| Crystal | Space group | Case | Functional | Calculated minimum direct band gap [eV] | expt. |
|---|---|---|---|---|---|
| SnSb₂S₂Te₂ | - | two-dimensional (2D) nanosheet, biaxial strain ε_∥ = -0.5% | revPBE | 0.308 | - |
| TiCuRbN₂ | P4̄m2, tetragonal | [001] axis strained uniaxially by +0.75% | PBEsol | 1.241 | - |
| Mg₂SSe | P4̄m2, tetragonal | biaxial ε_∥ = +2%, (001) plane | PBEsol | 2.679 | - |
| Ba2LaTaO6 | R-3 | +4.5% biaxial strain in the (0001) plane | HSE06@PBE | 4.897 | - |
| Al₂Ga₂InYP₆ | Cm, monoclinic | -2.4% biaxial strain in (010), no Poisson relaxation | HSE06@PBE | 2.026 | - |
| ScCu3In2O6 | C2/m | +1.6% biaxial strain in the (001) plane | PBEsol | 1.106 | - |
| perovskite TaKO₃ | - | biaxial ε_∥ = -2.4%, (001) plane | GW (G0W0@LDA) | 4.370 | unstrained TaKO3 (Pm-3m): smallest direct gap 4.15 eV (295 K, spectroscopic ellipsometry) |
| B1 LiH | - | [110] axis strained uniaxially by -1.5% | GW (G0W0@PBE) | 4.791 | - |